formula; symmetry; case; method; remark; result; expt.
TaSi3Ge4; Amm2; -; GGA-PBE; -; "crystal density 4.970 g/cm^3; mean nearest-neighbour distance 2.452 Å; a-axis length 3.936 Å; unit-cell edge length b 8.173 Å; unit-cell parameter c 11.54 Å; ⟨d_NN⟩ (Ta site, 4-fold coordination) 2.539 Å"; -
TiAs; No. 225; -; GGA-PBE; -; "crystal density 5.820 g/cm^3; mean nearest-neighbour distance 2.597 Å; a-axis length 5.194 Å; ⟨d_NN⟩ (As site, 6-fold coordination) 2.597 Å"; -
WN; P63/mmc; -; DFT-LDA; -; "crystal density 16.86 g/cm^3; mean nearest-neighbour distance 2.142 Å; a-axis length 2.813 Å; unit-cell parameter c 11.38 Å; ⟨d_NN⟩ (W site, 6-fold coordination) 2.159 Å"; WN (hexagonal, P-6m2): density = 15940 kg/m³
MnTiSr2O6; No. 225; (001) plane strained biaxially by -1.2%; DFT-LDA; -; crystal density 5.770 g/cm^3; -
TaInSr2N4; No. 12; -; GGA-PBE; -; "crystal density 7.559 g/cm^3; mean nearest-neighbour distance 2.292 Å; a-axis length 11.73 Å; unit-cell edge length b 3.322 Å; unit-cell parameter c 6.015 Å; angle between the a and c axes of the conventional cell 99.04 degrees"; -
HfMgO3; No. 221; -; GGA-PBE; -; "crystal density 6.181 g/cm^3; mean nearest-neighbour distance 2.203 Å; a-axis length 4.069 Å; ⟨d_NN⟩ (Mg site, 12-fold coordination) 2.877 Å"; -
fluorite-type NiSi2; -; +3% [001] uniaxial strain; r²SCAN; -; "crystal density 4.867 g/cm^3; mean nearest-neighbour distance 2.336 Å; d_min(Si–first shell) 2.336 Å; largest Si–ligand distance in the first coordination shell 2.336 Å; mean ε_trans -1.155 %"; unstrained NiSi2 (C1 (CaF2 type), Fm-3m): density = 4.84 g/cm³
KBi2; Fd-3m; +2.4% biaxial strain in the (001) plane; r²SCAN; doubtful: the k-mesh, or the interpolation on it, may be too coarse; "crystal density 6.928 g/cm^3; mean nearest-neighbour distance 3.518 Å; d_min(K–first shell) 3.852 Å; largest K–ligand distance in the first coordination shell 4.147 Å; lattice strain perpendicular to the (001) planes -3.778 %"; -
Al3GaSb4; P-43m; +2% biaxial strain in the (001) plane; GGA-PBEsol; -; "crystal density 4.467 g/cm^3; mean nearest-neighbour distance 2.678 Å; d_min(Ga–first shell) 2.674 Å; largest Ga–ligand distance in the first coordination shell 2.674 Å; lattice strain perpendicular to the (001) planes -1.992 %"; -
VZrHfN3; No. 156; -; GGA-PBE; doubtful; "crystal density 9.198 g/cm^3; mean nearest-neighbour distance 2.192 Å; a-axis length 3.166 Å; unit-cell parameter c 7.545 Å; ⟨d_NN⟩ (V site, 6-fold coordination) 2.158 Å"; -
NaCl-type BaS; -; -; GGA-PBEsol; -; "crystal density 4.369 g/cm^3; mean nearest-neighbour distance 3.181 Å; a-axis length 6.362 Å; ⟨d_NN⟩ (Ba site, 6-fold coordination) 3.181 Å"; density = 4.376 g/cm³ (cubic, 298 K), a = 6.384 Å
GaIn2Sb3; No. 156; -; DFT-LDA; -; "crystal density 5.796 g/cm^3; mean nearest-neighbour distance 2.710 Å; a-axis length 4.474 Å; unit-cell parameter c 10.98 Å; ⟨d_NN⟩ (Sb site, 4-fold coordination) 2.743 Å"; -
In6S7; P21/m; -; GGA-PBEsol; -; "crystal density 5.165 g/cm^3; mean nearest-neighbour distance 2.598 Å; a-axis length 9.058 Å; unit-cell edge length b 3.882 Å; unit-cell parameter c 17.06 Å; angle between the a and c axes of the conventional cell 101.8 degrees"; a = 9.09, b = 3.887 Å (crystal structure determination, on the paper's own axes)
Fe2CoPd5; P4/mmm; -; GGA-PBEsol; -; "crystal density 10.80 g/cm^3; mean nearest-neighbour distance 2.652 Å; a-axis length 5.365 Å; unit-cell parameter c 3.755 Å; ⟨d_NN⟩ (Pd site, 12-fold coordination) 2.677 Å"; -
NaK5S3; No. 189; -; GGA-PBE; -; "crystal density 1.719 g/cm^3; mean nearest-neighbour distance 2.985 Å; a-axis length 8.659 Å; unit-cell parameter c 4.681 Å; mean first-shell distance at the S site 2.638 Å"; -
MoC2; P6222; -; GGA-PBEsol; -; "crystal density 7.762 g/cm^3; mean nearest-neighbour distance 2.124 Å; a-axis length 4.054 Å; unit-cell parameter c 5.410 Å; ⟨d_NN⟩ (C site, 10-fold coordination) 2.261 Å"; -
TaNbO5; Cmcm; at 8 GPa; GGA-PBE; -; "crystal density 5.151 g/cm^3; mean nearest-neighbour distance 1.872 Å; d_min(Ta–first shell) 1.833 Å; largest Ta–ligand distance in the first coordination shell 1.988 Å; relative change in volume ΔV/V_0 -14.97 %"; -
PtTiS2Se2; No. 10; -; PBE+D3(BJ); -; "crystal density 6.531 g/cm^3; mean nearest-neighbour distance 2.458 Å; a-axis length 5.659 Å; unit-cell edge length b 3.545 Å; unit-cell parameter c 5.909 Å; angle between the a and c axes of the conventional cell 94.09 degrees"; -
Cr3NiAs4; P-3m1; -; r²SCAN; -; "crystal density 6.503 g/cm^3; mean nearest-neighbour distance 2.521 Å; a-axis length 3.661 Å; unit-cell parameter c 11.31 Å; ⟨d_NN⟩ (As site, 6-fold coordination) 2.545 Å"; -
Ru2RhNi; P3m1; -; GGA-PBE; -; "crystal density 11.39 g/cm^3; mean nearest-neighbour distance 2.588 Å; a-axis length 2.701 Å; unit-cell parameter c 8.393 Å; ⟨d_NN⟩ (Rh site, 12-fold coordination) 2.672 Å"; -
GaLi2BO4; No. 12; -; GGA-PBEsol; -; "crystal density 3.272 g/cm^3; mean nearest-neighbour distance 1.616 Å; a-axis length 10.74 Å; unit-cell edge length b 3.276 Å; unit-cell parameter c 4.831 Å; angle between the a and c axes of the conventional cell 109.0 degrees"; -
LuTaO4; P2/c; -; GGA-PBE; -; "crystal density 9.239 g/cm^3; mean nearest-neighbour distance 1.983 Å; a-axis length 5.006 Å; unit-cell edge length b 5.755 Å; unit-cell parameter c 5.248 Å; angle between the a and c axes of the conventional cell 93.29 degrees"; "a = 5.237, b = 5.424, c = 5.058 Å (M'-type fergusonite, P2/a, ceramic, P2/a setting, powder XRD, on the paper's own axes); LuTaO4 (phase not stated): density = 9.75 g/cm³"
NiMgO2; No. 227; -; GGA-PBE; -; "crystal density 5.032 g/cm^3; mean nearest-neighbour distance 2.113 Å; a-axis length 8.468 Å; ⟨d_NN⟩ (Mg site, 6-fold coordination) 2.109 Å"; -
CoTi2TaSi4; No. 47; -; GGA-PBEsol; -; "crystal density 6.830 g/cm^3; mean nearest-neighbour distance 2.488 Å; a-axis length 3.588 Å; unit-cell edge length b 4.249 Å; unit-cell parameter c 7.144 Å; ⟨d_NN⟩ (Co site, 12-fold coordination) 2.639 Å"; -
NiIrMn2; No. 12; -; GGA-PBEsol; -; "crystal density 12.61 g/cm^3; mean nearest-neighbour distance 2.515 Å; a-axis length 8.434 Å; unit-cell edge length b 2.631 Å; unit-cell parameter c 4.358 Å; angle between the a and c axes of the conventional cell 100.7 degrees"; -
Sn3TiO8; No. 21; -; GGA-PBE; -; "crystal density 5.392 g/cm^3; mean nearest-neighbour distance 2.022 Å; a-axis length 5.615 Å; unit-cell edge length b 10.39 Å; unit-cell parameter c 5.619 Å; ⟨d_NN⟩ (Sn site, 6-fold coordination) 2.086 Å"; -
SnPbPAs; No. 160; -; PBE+D3(BJ); -; "crystal density 5.533 g/cm^3; mean nearest-neighbour distance 2.593 Å; a-axis length 4.120 Å; unit-cell parameter c 26.45 Å; ⟨d_NN⟩ (As site, 3-fold coordination) 2.668 Å"; -
MgZn4CuO6; P3m1; -; GGA-PBE; -; "crystal density 5.049 g/cm^3; mean nearest-neighbour distance 1.987 Å; a-axis length 3.275 Å; unit-cell parameter c 15.77 Å; ⟨d_NN⟩ (Cu site, 4-fold coordination) 1.991 Å"; -
MoSi; No. 65; -; GGA-PBEsol; -; "crystal density 7.303 g/cm^3; mean nearest-neighbour distance 2.519 Å; a-axis length 3.245 Å; unit-cell edge length b 4.511 Å; unit-cell parameter c 3.853 Å; ⟨d_NN⟩ (Mo site, 12-fold coordination) 2.755 Å"; -
CdPbSSe; P3m1; -; GGA-PBE; -; "crystal density 5.448 g/cm^3; mean nearest-neighbour distance 2.672 Å; a-axis length 4.413 Å; unit-cell parameter c 7.783 Å; ⟨d_NN⟩ (Pb site, 4-fold coordination) 2.895 Å"; -
SrZrO2Se; P4/mmm; -; GGA-PBEsol; -; "crystal density 5.165 g/cm^3; mean nearest-neighbour distance 2.376 Å; a-axis length 4.167 Å; unit-cell parameter c 5.366 Å; ⟨d_NN⟩ (Se site, 2-fold coordination) 2.683 Å"; -
tetragonal GaAgS2; -; initial space group Cc; GGA-PBE; -; "crystal density 4.540 g/cm^3; mean nearest-neighbour distance 2.378 Å; a-axis length 5.772 Å; unit-cell parameter c 10.62 Å; min. NN distance for Ag 2.563 Å"; density = 4.72 g/cm³ (chalcopyrite, X-ray), a = 5.756, c = 10.299 Å (chalcopyrite, 301 K, X-ray powder diffraction)